Simulation summary

Task: estimate the WC result for SrSnTeO$_{6}$ in P312, trigonal.
Answer: average volume per atom 14.5 Å³/atom

Task: estimate the HSE result for YCuCoP$_{2}$ in I$\bar{4}$m2, tetragonal (remark: doubtful: it includes the strain energy of another functional's geometry).
Answer: formation energy -0.78 eV atom⁻¹

Q: What does SCAN give for Cs$_{2}$Te$_{3}$ in Cmc2$_{1}$, orthorhombic (+2% [100] uniaxial strain)?
A: The electron effective mass is 0.41 mₑ.

Task: estimate the MACE-MPA-0+D3(BJ) (machine-learned potential) result for RbGaAsH in P63mc (on the lattice of RbAlAsH).
Answer: bulk modulus B$_{0}$ 35 GPa

Q: What does rev-vdW-DF2 give for ZnSc$_{2}$GeO$_{6}$ in P$\bar{3}$m1, trigonal (remark: without LO-TO splitting)?
A: The highest-frequency Γ mode without LO–TO splitting is 691 cm⁻¹.

Task: estimate the BEEF-vdW result for RbCN in R3m.
Answer: hole eff. mass (directional harmonic avg.) 2.936 mₑ

Task: estimate the HSE06+D3(BJ) result for C4H5N3Se5 in P-1.
Answer: average volume per atom 15.5 Å³/atom

Task: estimate the r2SCAN+rVV10 result for C$_{5}$FeO$_{5}$ in C2/c, monoclinic (under 1.5 GPa pressure).
Answer: average volume per atom 13.4 Å³/atom
When C5FeO5 (C2/c) at ambient pressure is measured, the volume is 16.01 Å³/atom (diffraction).

Task: estimate the GGA-PBEsol result for WAs2 in C2/m (-1.2% biaxial strain in the (100) plane).
Answer: electronic density of states near the Fermi level (within about 0.2 eV) 0.398 states/eV per atom, elastic strain energy 4.646 meV atom⁻¹ and ⟨σ$_{∥}$⟩ (tension positive) -3.715 GPa

Task: estimate the HSE12s result for TaPd$_{6}$Zn in P4/mmm, tetragonal.
Answer: average volume per atom 14.9 Å³/atom

Q: What does r²SCAN give for AsS in P6$_{3}$mc, hexagonal?
A: The calculated energy gap is 0.00 eV.
When AsS (realgar, P21/c) is measured, the optical gap is 2.4 eV (photoconductivity).

Task: estimate the B3LYP result for In$_{2}$Al$_{3}$P$_{5}$ in R3m, rhombohedral.
Answer: calculated minimum direct band gap 2.782 eV

Task: estimate the r2SCAN+SOC result for WAl$_{5}$ in R32, rhombohedral (-2% biaxial strain parallel to (10$\bar{1}$0)).
Answer: electronic density of states near the Fermi level (within about 0.2 eV) 0.237 states/eV per atom, elastic strain energy 11.91 meV atom⁻¹ and ⟨σ$_{∥}$⟩ (tension positive) -6.356 GPa

Task: estimate the r²SCAN result for Fe$_{3}$CoPtNi$_{7}$ in Pmmm, orthorhombic (-1% biaxial strain parallel to (001)).
Answer: electronic density of states near the Fermi level (within about 0.4 eV) 0.564 states/eV per atom, spin polarization near E$_{F}$ -50.44 % and maximum spin magnetic moment on a single atom 3.133 μ_B

Task: estimate the r2SCAN+D3(BJ) result for TaSn$_{3}$Se$_{8}$ in P$\bar{3}$m1, trigonal.
Answer: calculated energy gap 0.00 eV

Q: What does r²SCAN give for CoCuO$_{4}$ in I4$_{1}$md, tetragonal (under 8 GPa pressure)?
A: The calculated energy gap is 0.00 eV.